Computed values

According to PBE, a (100)-oriented film of Ni1 Pt1 (about 9 Å thick ({111} on the underlying cubic axes)) has a work function of 5.41 eV. At the rigid-ion Morse (force field) level, ilmenite-type calcium metastannate shows an average volume per atom of 13.4 Å³/atom. Experiment gives CaSnO3 (R-3) a volume of 13.29 Å³/atom (diffraction). According to r2SCAN+D3(BJ)-ATM, rhombohedral boron monophosphide(11-20) surface in R-3m (4.8 Å film) has a surface formation energy of 2.35 J m-2. According to PBE, a neutral Ni vacancy in Fe3Ni2 in C2/m (30-atom cell) has an electronic density of states near the Fermi level (within about 0.4 eV) of 0.950 states/eV per atom, a spin polarization near the Fermi level of -40.77 %, a total spin moment ms of the cell of 53.69 μB and a largest local spin magnetic moment μ_spin of 2.681 μB. According to LAK, neutral V_Te (6-fold site) in a sheet of antimony tritelluride (35-atom cell) (remark: doubtful: the moment doesn't fit the electron count, so bands are partly filled on this k-mesh) has a theoretical largest spacing between adjacent energy levels near the Fermi level of 0.412 eV and a theoretical E_LUMO − E_HOMO of 0.000 eV. According to MACE-MPA-0 (machine-learned potential), trigonal Cd1 Mg1 O6 Zn4 in P3m1 has a bulk elastic modulus of 116 GPa. At the rev-vdW-DF2 level, α-magnesium dihydride(001) surface (6.0 Å film) shows a theoretical minimum direct band gap of 4.009 eV. At the PBEsol level, the (111) facet of vacancy-ordered double perovskite cesium hexaiodostannate(IV) (6.7 Å film) shows a theoretical band gap of 0.57 eV. At the PBEsol level, monoclinic ordered TiSi0.5Ge0.5(010) surface in C2/m (7.3 Å film) shows a work function of 4.05 eV. According to optB88-vdW, a (001)-oriented film of elemental silicon (about 10 Å thick) (remark: doubtful) has an electronic density of states near the Fermi level (within about 0.2 eV) of 0.383 states/eV per atom. According to PBE, a neutral In vacancy (site 1 of 6) in In3GaN4 in P3m1 (48-atom cell) has a total spin moment ms of the cell of 3 μB and a largest local spin magnetic moment μ_spin of 0.708 μB. According to PBE, ferroelectric lithium metatantalate(11-20) surface in R3c (5.1 Å film) has a valence band maximum below the vacuum level of 6.24 eV. At the PBEsol level, In_Ge in a sheet of Ga1 Ge1 Sb1 Te4 (1 in 4) shows a lattice parameter a of 4.115 Å, a thickness excluding van der Waals radii of 10.52 Å, an average distance from the dopant site to its 3 nearest neighbors of 2.853 Å and an areal strain based on area per atom of 1.298 %. According to r2SCAN, Au_Pd in tetragonal Pb2 Pd1 in I4/mcm (1 in 8) has an electronic density of states near the Fermi level (within about 0.4 eV) of 0.451 states/eV per atom. At the PBE+D3(BJ) level, orthorhombic Ag1 As1 I1 P1(110) surface in Pmm2 (11.0 Å film) (remark: doubtful: the cells may differ in a second way, such as a distortion that only some of them made, so their differences needn't come from the stated change) shows a work function of 4.78 eV. At the r2SCAN+D3(BJ) level, Zr3Si in P42/n shows an average volume per atom of 20.3 Å³/atom. At the PBEsol level, neutral Zn_Te (site 3 of 3) in monoclinic ordered ZnS0.4Te0.6 in Cm (30-atom cell, from the pure elements) shows an E_f of 3.09 eV. At the PBEsol level, rhombohedral ordered Mg0.2Zn0.8S0.2Se0.8 in R3m shows a lowest zone-center optical phonon frequency (negative if imaginary) of 33.59 1/cm. At the EAM (force field) level, monoclinic ordered W0.6Mo0.4(110) surface in C2/m (12.6 Å film) shows a surface formation energy of 2.62 J m-2. According to PBEsol, the (110) surface of ZrTiN2 in P4/mmm (8.9 Å film) has a work function of 2.23 eV. According to PBE0@PBE, orthorhombic ordered In0.5Ga0.5N(010) surface in Pmc2_1 (5.8 Å film) has a valence band maximum below the vacuum level of 6.36 eV. At the r2SCAN+SOC level, Pb substituting for Al (12-fold site) in Pt3Zn3Al2 in Pm (1 in 8) (remark: doubtful: it includes the strain energy of another functional's geometry) shows a ΔE_sub of 3.04 eV. According to PBEsol, neutral As_i in cubic As12 La1 Os4 in Im-3 (34-atom cell) has an electronic density of states near the Fermi level (within about 0.4 eV) of 0.098 states/eV per atom. At the PW91 level, zincblende indium monobismuthide(110) surface (9.7 Å film) shows an E_vac − E_CBM of 3.79 eV. According to PBE, hexagonal La1 Ni1 Zn1 in P-62m has a lattice parameter a of 7.285 Å, a lattice parameter c of 3.942 Å, a ρ of 7.231 g/cm³, an average nearest-neighbor distance of 2.771 Å and a minimum distance between any two atoms of 2.581 Å. In the lab, it shows a = 7.285, c = 3.938 Å (single crystal, single-crystal diffraction). According to LDA, a two-dimensional (2D) nanosheet of 4H-cadmium diiodide (1 layer) has an electron effective mass m* of 0.42 m_0. According to WC, rhombohedral Al1 Cu4(0001) surface in R-3m (10.4 Å film) (remark: doubtful) has a DOS(EF) of 0.380 states/eV per atom. At the r2SCAN level, neutral v_V in hexagonal C2 Nb1 V1 in P-6m2 (36-atom cell, from the pure elements) (remark: doubtful: it includes the strain energy of another functional's geometry) shows an E_f of 4.90 eV. At the optB88-vdW level, a two-dimensional (2D) nanosheet of orthorhombic Mo1 Re1 S4 in Pmma (1 layer) shows a cleavage energy of 0.51 J m-2. At the PBEsol+D3(BJ) level, trigonal ordered Cd0.5Hg0.5Te(11-20) surface in P3m1 (6.9 Å film) shows a valence band maximum below the vacuum level of 5.25 eV. At the PET-OMAD-S (machine-learned potential) level, the (11-20) surface of SiGe in P3m1 (6.0 Å film, hydrogen-capped) shows a surface energy referenced to the bulk and molecular H2 of 0.218 J m-2. At the PBE+D3(BJ) level, P_Se in CdI2-type platinum(IV) selenide (under -1.5% of biaxial strain in the (0001) plane, 1 in 18) shows a lattice parameter a of 3.715 Å, a lattice parameter c of 4.870 Å, an average distance from the dopant site to its 3 nearest neighbors of 2.403 Å and a ΔV/V (per-atom volumes) of -1.283 %.